{"formula": "FePS4", "sg": "C2/m", "xc": "r2SCAN linear response", "Weiss constant θ from linear-response J_ij [K]": -544}
{"formula": "LiMn2SbO6", "sg": "R3, rhombohedral", "xc": "r²SCAN", "calculated band gap [eV]": 1.1}
{"formula": "Ruddlesden-Popper Sr2SnO4", "sg": "I4/mmm", "xc": "HSEsol", "calculated band gap [eV]": 4.7, "observed": "Sr2SnO4 (Cmce): optical gap 4.6 eV (roughly, at an unstated temperature, by optical absorption)"}
{"formula": "LiBe2BO3F2", "sg": "P2_1, monoclinic", "xc": "the learned potential PET-MAD, at its own relaxed structure and not DFT's", "V_atom (MLIP) [Å^3/atom]": 9.99, "formation energy predicted by a machine-learning potential [eV per atom]": -3.033, "energy relative to competing phases (MLIP) [meV per atom]": 58}
{"formula": "SnGe2Si", "sg": "I-42d, tetragonal", "xc": "r²SCAN", "mean atomic volume [Å^3/atom]": 25}
{"formula": "Ba(N3)Cl", "sg": "P2_1/m, monoclinic", "xc": "r2SCAN+rVV10", "ρ_calc [g/cc]": 3.76, "signed distance to the hull of all other phases (positive above) [meV per atom]": 6, "crystal binding energy relative to isolated atoms [eV per atom]": 4.73}
{"formula": "SeO2", "sg": "Ibam, orthorhombic", "xc": "r2SCAN+rVV10", "ρ_calc [g/cc]": 3.93, "signed distance to the hull of all other phases (positive above) [meV per atom]": 21, "crystal binding energy relative to isolated atoms [eV per atom]": 3.53, "density of states at the Fermi level [per eV per atom]": 0.00, "observed": "SeO2 (selenolite, tetragonal, P42/mbc): density 4.161 g/cm³ (299 K, X-ray diffraction)"}
{"formula": "CsCrF4", "sg": "C2/c, monoclinic", "xc": "r2SCAN+U+rVV10", "remark": "the magnetic order is undecided", "max. atomic moment [μB]": 2.35, "spontaneous magnetization [T]": 0.31, "magnetic energy difference ΔE = E_other − E_FM (lowest-energy other order) [meV per magnetic atom]": 0.0}
{"formula": "BaAu2O4", "sg": "I4_1/a, tetragonal", "xc": "r²SCAN", "ρ_calc [g/cc]": 9.18, "signed distance to the hull of all other phases (positive above) [meV per atom]": -226, "crystal binding energy relative to isolated atoms [eV per atom]": 4.07}
{"formula": "Ruddlesden-Popper Sr2HfO4", "sg": "I4/mmm", "xc": "r2SCAN+rVV10", "magnetization M [μB per atom]": 0.0}
{"formula": "CaFe2Si2", "sg": "I4/mmm, tetragonal", "case": "double counting: fixed, kelvin: 600", "xc": "PBEsol+DMFT at 600 K with a fixed double counting, paramagnetic", "PM-state E_gap (DMFT) [eV]": 0.0, "DMFT mass enhancement": 2.5, "DMFT electronic specific heat coefficient per formula unit [mJ/(mol K²)]": 44.1, "maximum persistent local magnetic moment along one axis in the paramagnetic state (DMFT) [μB]": 1.1, "largest DMFT instantaneous local moment m_inst along the spin quantisation axis [μB]": 2.01}
{"formula": "CePd2Al5", "sg": "Immm, orthorhombic", "xc": "r²SCAN", "max. atomic moment [μB]": 0.99, "spontaneous magnetization [T]": 0.00, "abs(P(E_F)) [%]": 0.0, "magnetic energy difference ΔE = E_other − E_FM (lowest-energy other order) [meV per magnetic atom]": -4}